First-principles data

[HSE06@PBE] AgInW2O8 in I-4, tetragonal: calculated lowest direct band-gap energy E_dir = 2.620 eV [experiment: AgInW2O8 (P2/c): band gap 3.12 eV (nanostructure, UV-vis diffuse reflectance)]
[r2SCAN+SOC] ordered W0.25Mo0.75N in P6_3mc, hexagonal, at 7.5 GPa: average DOS within approximately ±0.4 eV of the Fermi level = 0.365 states/eV per atom
[HSEsol] Ge2Sc2Te5 in P-3m1, trigonal, +2.4% biaxial strain in the (0001) plane: calculated lowest direct band-gap energy E_dir = 1.063 eV
[PBEsol] D019 Ti3Sn in P6_3/mmc, hexagonal: volume per atom = 17.3 Å³/atom
[PBE0] Li2ZnTiH8 in P-1, triclinic, at 5 GPa: calculated lowest direct band-gap energy E_dir = 2.970 eV
[PBEsol] Fe2O3 in R-3c, +1.5% biaxial strain in the (10-10) plane (remark: doubtful): spin polarization around the Fermi energy = -95.71 %
[GLLB-SC] Sr2PbTiO6 in P4mm, tetragonal: conduction-band effective mass = 0.38 m_0
[r2SCAN] ZrTiN2 in P4/mmm: density ρ = 6.333 g cm⁻³, mean distance to the closest neighbouring atom = 2.214 angstrom, unit-cell parameter a = 3.145 angstrom, c-axis lattice parameter = 4.429 angstrom, shortest interatomic distance involving Ti = 2.214 angstrom
[GW (G0W0@PBE)] OsTeSe in Pmn21, on the lattice of FeTeSe: calculated energy gap = 0.72 eV
[PBE] ordered In0.5Ga0.5Te in I222, orthorhombic, +2% biaxial strain in the (100) plane: elastic strain energy = 2.492 meV/atom, average in-plane stress (σ_xx + σ_yy)/2 (tensile > 0) = 0.735 GPa
[PBEsol+D3(BJ)] ZnTe, -2% biaxial strain in the (110) plane: calculated energy gap = 1.43 eV [experiment: unstrained ZnTe (F-43m): band gap 2.26 eV]
[PBEsol] ordered Mg0.25Zn0.75O in P3m1, trigonal, +2% uniaxial strain along [0001], other dimensions held: hole effective mass (harmonic mean over directions) = 0.604 m_0, elastic strain energy = 2.675 meV/atom, uniaxial stress σ (positive in tension) = 3.940 GPa
[PBE] Hf2Zr2N3 in R3m, -2.25% biaxial strain in the (10-10) plane: volume per atom = 13.2 Å³/atom
[vdW-DF-cx] Ba2LaRuO6 in P-1, triclinic: heat of formation = -2.67 eV/atom
[PBE] ordered Cs0.75Rb0.25F in Cmmm, orthorhombic, +1.5% uniaxial strain along [100], other dimensions held: elastic strain energy = 0.403 meV/atom, uniaxial stress σ (positive in tension) = 0.502 GPa
[LDA] Ga2AlAs3 in P3m1 (remark: without LO-TO splitting): highest optical phonon frequency at Γ = 372 cm⁻¹
[PBE] Zn3SSe2 in I-4m2, tetragonal, -3% uniaxial strain along [001] (remark: without LO-TO splitting): highest optical phonon frequency at Γ = 290 cm⁻¹
[SevenNet-l3i5 (machine-learned potential)] Cd5ZnS5Se in P2, monoclinic, +1.5% uniaxial strain along [001]: volume per atom = 25.7 Å³/atom
[SCAN] PtGeSeTe in P4/mmm, tetragonal: average DOS within approximately ±0.2 eV of the Fermi level = 0.358 states/eV per atom, mean Fermi velocity ⟨v_F⟩ = 10.64 10⁵ m/s
[HSE06@PBE] cubic double perovskite Sr2GaTaO6: calculated energy gap = 5.87 eV
[PBE] ordered TiGe0.25Si1.75 in C2, monoclinic, +3.6% shear strain between [001] and [010]: average DOS within approximately ±0.4 eV of the Fermi level = 0.369 states/eV per atom, elastic strain energy = 3.865 meV/atom, tangential stress = 2.446 GPa
[PBEsol] ScIn2GaO6 in R3, rhombohedral: calculated energy gap = 2.33 eV
[PBEsol] NaCrO2 in C2/m, monoclinic, -1.5% biaxial strain in the (001) plane: volume per atom = 9.8 Å³/atom
[PBEsol] Ti5Ge3 in P6_3/mcm, hexagonal, -2% biaxial strain in the (0001) plane: volume per atom = 15.2 Å³/atom [experiment: unstrained Ti5Ge3 (P63/mcm): volume 16.06 Å³/atom (diffraction)]